{"formula": "Au₅Co", "sg": "No. 65", "xc": "HSE06", "remark": "not the ground state", "calculated band gap Eg [eV]": 0.00}
{"formula": "ZnCdSi₂SbP₃", "sg": "No. 1", "xc": "PBEsol", "calculated band gap Eg [eV]": 0.86}
{"formula": "ZrSHCl", "sg": "No. 160", "case": "+1.2% uniaxial deformation along [11̄00]", "xc": "DD-r²SCANH", "calculated band gap Eg [eV]": 3.30}
{"formula": "Si₅CGe₄", "sg": "No. 119", "case": "under 6 GPa", "xc": "r²SCAN+SOC", "calculated band gap Eg [eV]": 0.00}
{"formula": "Zn₃Cd₄S₅Te₂", "sg": "No. 160", "case": "biaxially strained by +1% in the (0001) plane", "xc": "PBEsol+D3(BJ)", "calculated band gap Eg [eV]": 0.00}
{"formula": "Pd₄Ge", "sg": "No. 10", "xc": "BEEF-vdW", "calculated band gap Eg [eV]": 0.00}
{"formula": "BSi2Bi", "sg": "I-42d", "xc": "LDA", "calculated band gap Eg [eV]": 0.00}
{"formula": "AlGa₂N₃", "sg": "No. 20", "experiment": "AlGa2N3 (alloy, P63mc): band gap 4.09 eV (film, photoluminescence peak)", "xc": "r2SCAN", "calculated band gap Eg [eV]": 3.00}
{"formula": "Ba₄SeTe₃", "sg": "No. 65", "case": "biaxially strained by -1.6% in the (001) plane", "xc": "SCAN", "calculated band gap Eg [eV]": 1.89}
{"formula": "Mg₂CaBa₃", "sg": "No. 123", "xc": "HSE06", "calculated band gap Eg [eV]": 0.00}
{"formula": "AlAgS₂", "sg": "No. 84", "case": "fixed AgAlSe₂ cell", "experiment": "unstrained AlAgS2 (I-42d): band gap 3.13 eV (single crystal, room-temperature gap)", "xc": "TPSS", "calculated band gap Eg [eV]": 3.33}
{"formula": "W₄Ti", "sg": "No. 87", "xc": "PBEsol", "calculated band gap Eg [eV]": 0.00}
{"formula": "B₃NP₂", "sg": "No. 44", "case": "+3% uniaxial deformation along [010]", "xc": "r2SCAN", "calculated band gap Eg [eV]": 0.76}
{"formula": "FeAs2O", "sg": "Pmc21", "case": "-1.2% uniaxial strain along [100]", "xc": "SOGGA", "remark": "doubtful: the gap is so narrow that the bands may be crossed or inverted", "calculated band gap Eg [eV]": 0.05}
{"formula": "AlInCu₂TeSe₃", "sg": "No. 1", "xc": "r2SCAN", "calculated band gap Eg [eV]": 0.70}
{"formula": "SrAgIn2Sn", "sg": "I4mm", "xc": "HSE06", "calculated band gap Eg [eV]": 0.00}
{"formula": "chalcopyrite CuBSe₂", "sg": "No. 122", "xc": "HSE06", "calculated band gap Eg [eV]": 2.40}
{"formula": "CaAgSeCl", "sg": "R-3m", "xc": "revPBE0", "calculated band gap Eg [eV]": 3.38}
{"formula": "LiCaSb", "sg": "No. 139", "xc": "r²SCAN+SOC", "calculated band gap Eg [eV]": 0.00}
{"formula": "Tl₂NaKI₄", "sg": "No. 10", "case": "-3% uniaxial deformation along [100]", "xc": "HSE06", "calculated band gap Eg [eV]": 3.59}
{"formula": "CsHPo", "sg": "No. 38", "xc": "HISS", "calculated band gap Eg [eV]": 0.00}
{"formula": "AlScO₃", "sg": "No. 148", "xc": "r²SCAN+D3(BJ)-ATM", "calculated band gap Eg [eV]": 5.05}
{"formula": "ZrCo₂Ge₂", "sg": "No. 139", "case": "biaxially strained by +1.6% in the (110) plane", "xc": "HSE06", "calculated band gap Eg [eV]": 0.00}
{"formula": "NiCuMo₂Ti₈", "sg": "No. 139", "xc": "PBEsol", "calculated band gap Eg [eV]": 0.00}